{"formula": "ordered Zn₂Ge₀.₅Si₀.₅O₄", "sg": "P3m1, no. 156", "xc": "DFT-PBEsol", "electron effective mass [m0]": 0.28}
{"formula": "RbLaAu₄O₈", "sg": "I4̄, no. 82", "case": "-1.2% biaxial strain in the (001) plane", "xc": "MACE-MPA-0 (machine-learned potential)", "V/N [Å^3/atom]": 15}
{"formula": "NiSnO3", "sg": "R3c", "xc": "DFT-HSE06", "computed band gap E_g [eV]": 2.9}
{"formula": "AuAg7InSb", "sg": "Pm", "xc": "vdW-DF-C09", "remark": "doubtful", "ΔH_f [eV atom⁻¹]": 0.0}
{"formula": "ordered Ta₀.₆Nb₀.₄C", "sg": "R3̄m, no. 166", "xc": "DFT-PBEsol", "V/N [Å^3/atom]": 11}
{"formula": "beta′-NbRu", "case": "+3.6% shear strain between [110] and [001]", "xc": "DFT-r2SCAN", "DOS near E_F (about ±0.2 eV) [states/eV per atom]": 1.112, "Fermi velocity averaged over the Fermi surface [10⁵ m/s]": 4.734, "E_strain [meV per atom]": 3.338, "shear component of the stress tensor [GPa]": 1.863}
{"formula": "cubic AgTaO₃", "case": "on the lattice of KTaO3", "xc": "DFT (LDA)", "electron effective mass [m0]": 0.32}
{"formula": "ordered Hf₀.₅Ti₀.₅SiO₄", "sg": "I4̄m2, no. 119", "case": "-2.4% biaxial strain in the (001) plane", "xc": "DFT-PBEsol", "computed direct band gap [eV]": 2.873}
{"formula": "VW₃Se₄Te₄", "sg": "P3m1, no. 156", "xc": "r2SCAN+rVV10", "V/N [Å^3/atom]": 23}
{"formula": "Zn₂AsBr", "sg": "R3m, no. 160", "case": "+2.25% uniaxial strain along [11-20]", "xc": "DFT-r2SCAN", "V/N [Å^3/atom]": 26}
{"formula": "BiSb₃SeTe₅", "sg": "Imm2, no. 44", "case": "+1.5% biaxial strain in the (001) plane", "xc": "DFT-PBEsol", "a-axis lattice constant [Å]": 4.432, "b-axis length [Å]": 6.341, "lattice constant c [Å]": 21.79, "theoretical density [g/cm³]": 7.004, "nearest-neighbor distance averaged over all atoms [Å]": 3.052, "shortest Bi–X distance (X in the first shell) [Å]": 3.116}
{"formula": "Ta", "sg": "Fm3̄m, no. 225", "xc": "r2SCAN+rVV10", "V/N [Å^3/atom]": 19, "expt.": "Ta (P-421m): volume 18.41 Å³/atom (diffraction)"}
{"formula": "cubic BaSnO₃", "sg": "Pm3̄m, no. 221", "xc": "DFT-PBEsol", "K_0 [GPa]": 150, "expt.": "bulk modulus 145.87 GPa (ceramic, 298 K, 95% dense, derived from measured E and G)"}
{"formula": "NaBiZr₂O₆", "sg": "R3, no. 146", "case": "-1% biaxial strain in the (10-10) plane", "xc": "DFT-r2SCAN", "E_strain [meV per atom]": 1.750, "mean biaxial stress (tension positive) [GPa]": -2.075}
{"formula": "AlTaO4", "sg": "C2/c", "case": "+1.5% biaxial strain in the (001) plane", "xc": "DFT-PBEsol", "a-axis lattice constant [Å]": 6.424, "b-axis length [Å]": 10.16, "lattice constant c [Å]": 4.717, "theoretical density [g/cm³]": 7.869, "nearest-neighbor distance averaged over all atoms [Å]": 1.845, "shortest Al–X distance (X in the first shell) [Å]": 1.813, "expt.": "unstrained AlTaO4 (alumotantite, Pbcn): density 7.47 g/cm³"}
{"formula": "WPCl", "case": "sheet, +1% biaxial strain in its plane", "xc": "DFT-PBEsol", "E_strain [meV per atom]": 2.135, "average in-plane stress (tensile positive) [N/m]": 1.349}
{"formula": "Sr2ZrTiO6", "sg": "P4mm", "xc": "r2SCAN+rVV10", "remark": "doubtful: it includes the strain energy of another functional's geometry", "relative energy E_rel (reference: Pmm2 structure) [meV per atom]": 2.68}
{"formula": "HfGe2SiO8", "sg": "Cmmm", "case": "+3.6% uniaxial strain along [010]", "xc": "GLLB-SC", "electron effective mass [m0]": 0.37}
{"formula": "CoNi₃Si₈", "sg": "Pm3̄m, no. 221", "case": "-1.5% biaxial strain in the (111) plane", "xc": "PET-OMat-S (machine-learned potential)", "V/N [Å^3/atom]": 13}
{"formula": "AlB5N6", "sg": "P31m", "xc": "DFT-PBE", "ΔH_f [eV atom⁻¹]": -1.1}
{"formula": "h-BN", "sg": "P6₃/mmc, no. 194", "case": "+3.38% shear strain between [1-100] and [11-20]", "xc": "rev-vdW-DF2", "remark": "without LO-TO splitting", "maximum zone-center phonon frequency (no LO-TO splitting) [cm-1]": 1366, "expt.": "unstrained BN (hexagonal, AA' stacking, P63/mmc): highest zone-centre phonon 1367 cm⁻¹ (infrared spectroscopy)"}
{"formula": "HfZr₂Cr", "sg": "Pmmm, no. 47", "case": "-3% biaxial strain in the (010) plane, other dimensions held", "xc": "DFT-PBEsol", "DOS near E_F (about ±0.2 eV) [states/eV per atom]": 1.377, "Fermi velocity averaged over the Fermi surface [10⁵ m/s]": 3.538, "spin polarisation in the vicinity of the Fermi level [%]": -18.36, "highest spin magnetic moment among all atomic sites [Bohr magnetons]": 2.006, "E_strain [meV per atom]": 26.35, "mean biaxial stress (tension positive) [GPa]": -7.743}
{"formula": "MgSiPAs", "sg": "R3m", "case": "+1.5% biaxial strain in the (0001) plane", "xc": "PET-MAD-S 1.6 (machine-learned potential)", "V/N [Å^3/atom]": 23}
{"formula": "In₂B₃As₅", "sg": "Fmm2, no. 42", "case": "at 0.5 GPa", "xc": "rev-vdW-DF2", "lattice constant c [Å]": 6.948, "theoretical density [g/cm³]": 5.531}